Simulation summary

copper(I) tetrabromoaluminate in P-42c, #112
functional: r2SCAN
atomic volume: 29.2 Å³ per atom
measured: volume = 29.04 Å³/atom (293 K, diffraction)

Li3TaS4 in I-42m, (001) surface
functional: r²SCAN+rVV10
ionization potential (semilocal DFT): 6.93 eV
semi-local DFT electron affinity (EA): 4.38 eV

Si:B (1 B added, 4 Si removed, charge −2, geometry 580747)
functional: our DFT code (PBEsol)
E − E_initial: -1.60 eV

CaPdF4 in I4/mcm
functional: r2SCAN
crystal density: 4.59 g/cm³
decomposition energy ΔEd (compound minus competing phases): 7 meV per atom
energy of cohesion: 4.44 eV/atom
measured: density = 4.58 g/cm³ (KBrF4 type, X-ray)

ReRh2Pt in P4mm, #99
functional: r2SCAN
remark: the magnetic order is undecided
magnetization M: 0.14 μB/atom

CsNaO in P4/nmm, #129
functional: HSE06+D3
calculated Eg: 3.92 eV

Ni2Ir2Pt in I4/mmm
functional: r2SCAN
magnetization M: 0.00 μB/atom

(001) La2Pt2Pb surface in P4/mbm, #127
functional: RPBE
RPBE-calculated carbon adsorption energy ΔE_C*: 3.08 eV
CH3 adsorption energy (RPBE): 0.54 eV
RPBE adsorption energy difference ΔE_C − ΔE_CH3: 2.55 eV

(10-11) Nb5Ga4 surface in P6_3/mcm, #193
functional: r2SCAN
surface energy γ: 2.20 J/m^2

CaInAlTe4 in P4/nbm, #125
functional: HSE06
calculated Eg (direct): 1.55 eV

Be-doped BP (10^20.35 cm⁻³) grown at 1100 °C with an anion share of 0.5
functional: VASP (PBEsol with hybrid band edges)
remark: in holes, at the solubility limit
log₁₀(doping limit/cm⁻³): 18.64

Cu4Zn2Sc2S7 in R3m, #160
functional: PBEsol
crystal density: 4.50 g/cm³
DOS(EF): 0.23 per eV per atom

Ce2N2BrCl in P4mm, face: (0 0 1)
functional: r2SCAN
proportion of the equilibrium particle surface occupied by the dominant facet type: 83 %
flatness of the crystal's equilibrium form: 11.17
elongation of the equilibrium crystal shape: 1
A({001})/A_total from the Wulff construction: 83 %

lithium indium oxide in I4_1/amd, #141
functional: HSE06
calculated Eg (direct): 4.17 eV

ThTc in Cmcm, #63
functional: PBE
formation energy per atom: -0.04 eV/atom

BaMg2Al2N4 in Cm
functional: r2SCAN
magnetization M: 0.00 μB/atom